First-principles data

| formula | space group | case | theory | remark | result | measured |
|---|---|---|---|---|---|---|
| rock-salt ScBi | Fm-3m, No. 225 | - | DFT-r2SCAN | - | atomic volume 27.2 A^3/atom | - |
| WS2 | P63/mmc | -1.2% biaxial strain in the (0001) plane | GFN1-xTB (tight binding) | - | computed smallest valence-to-conduction band gap at the same k-point 2.333 eV | unstrained WS2 (P63/mmc): smallest direct gap = 1.97 eV (spectroscopic ellipsometry) |
| Mg9Sm11Fe4 | Cmmm | - | DFT-PBE | - | lattice parameter a 14.68 Å; lattice constant b 22.19 Å; c-axis length 3.783 Å | - |
| monoclinic TiSiO$_{4}$ | C2, No. 5 | - | DFT-PBE | - | atomic volume 21.1 A^3/atom | - |
| Ge3Sn3N8 | P-6 | +1.2% biaxial strain in the (0001) plane | HSE06@PBE | - | computed smallest valence-to-conduction band gap at the same k-point 1.562 eV | - |
| trigonal ordered HfS$_{0.5}$SeTe$_{0.5}$ | P3m1, No. 156 | under biaxial strain of +1.2% in the (0001) plane | DFT-PBEsol | - | density of states N(E) averaged over approximately E$_{F}$ ± 0.2 eV 0.182 states/eV per atom | - |
| rutile NbO2 | P42/mnm | - | DFT-PBE | - | density of states N(E) averaged over approximately E$_{F}$ ± 0.2 eV 0.509 states/eV per atom | - |
| orthorhombic Pb$_{2}$TiSnO$_{6}$ | Pmm2, No. 25 | under biaxial strain of -1.5% in the (001) plane | DFT-PBEsol | - | lattice parameter a 3.938 Å; lattice constant b 7.816 Å; c-axis length 4.253 Å; crystallographic density D$_{x}$ 8.587 g/cm^3; average distance from each atom to its closest neighbor 2.039 Å; minimum distance from Ti to its nearest neighbors 1.768 Å | - |
| trigonal PbGe$_{2}$C | P3m1, No. 156 | - | rev-vdW-DF2 | - | density of states N(E) averaged over approximately E$_{F}$ ± 0.2 eV 0.458 states/eV per atom; Fermi velocity averaged over the Fermi surface 5.540 10⁵ m/s | - |
| orthorhombic ordered Hf$_{0.5}$Zr$_{0.5}$NiAl | Amm2, No. 38 | - | DFT-PBEsol | - | longest Zr–neighbour distance in the first coordination sphere 2.994 Å | - |
| orthorhombic Mn$_{2}$Fe$_{2}$PtNi$_{3}$ | Amm2, No. 38 | uniaxial strain ε = +0.5% along [100] | DFT-PBEsol | - | magnetization M 1.75 Bohr magnetons per atom | - |
| TaNbW2S8 | P-6m2 | on the lattice of TaNbW2Se8 | vdW-DF-C09 | - | computed E$_{g}$ 0.00 eV | - |
| CoPt3Ge2Si2 | P4mm | - | DFT-PBEsol | - | atomic volume 14.2 A^3/atom | - |
| orthorhombic ordered Ta$_{0.75}$Nb$_{0.25}$C | Pmm2, No. 25 | using the Ta$_{3}$NbN$_{4}$ cell parameters | DFT-PBE | - | density of states N(E) averaged over approximately E$_{F}$ ± 0.2 eV 0.754 states/eV per atom | - |
| GeBi3SbTe7 | P3m1 | - | rev-vdW-DF2 | - | E$_{f}$ -0.18 eV per atom | - |
| monoclinic ordered Mg$_{0.75}$Cd$_{0.125}$Zn$_{0.125}$Se | C2/m, No. 12 | - | PW91 | - | computed E$_{g}$ 0.55 eV | - |
| DyY2O4Cl | P4/mmm | - | SevenNet-0 (machine-learned potential) | - | softest optical mode frequency at q = 0 (negative if unstable) -72.20 cm⁻¹ | - |
| monoclinic Na$_{2}$CO$_{3}$ | - | under biaxial strain of +2.4% in the (100) plane | DFT-r2SCAN | doubtful | directional harmonic mean hole mass ⟨1/m$_{h}$*⟩⁻¹ 3.119 mₑ | - |
| tetragonal ordered LaAl$_{0.5}$Ga$_{0.5}$S$_{3}$ | P4/mmm, No. 123 | - | DFT-PBEsol | - | E$_{f}$ -1.31 eV per atom | - |
| tetragonal KN$_{3}$ | P4/mmm, No. 123 | - | DFT (LDA) | - | softest optical mode frequency at q = 0 (negative if unstable) 122.6 cm⁻¹ | - |
| tetragonal Ru$_{3}$PtTiSi$_{5}$ | P4mm, No. 99 | using the Ru$_{3}$PtNiSi$_{5}$ cell parameters | DFT-r2SCAN | - | density of states N(E) averaged over approximately E$_{F}$ ± 0.2 eV 0.240 states/eV per atom | - |
| monoclinic ordered Ge$_{0.875}$Si$_{0.125}$ | C2/m, No. 12 | - | SCAN | - | computed smallest valence-to-conduction band gap at the same k-point 0.382 eV | - |
| MgZn3SnO6 | R3m | - | SevenNet-l3i5 (machine-learned potential) | - | C$_{44}$ 48.25 GPa | - |
| hexagonal Rb$_{3}$Mg$_{2}$FeF$_{9}$ | P6$_{3}$/mmc, No. 194 | - | DFT-r2SCAN | - | maximum local spin moment 3.710 μ_B | - |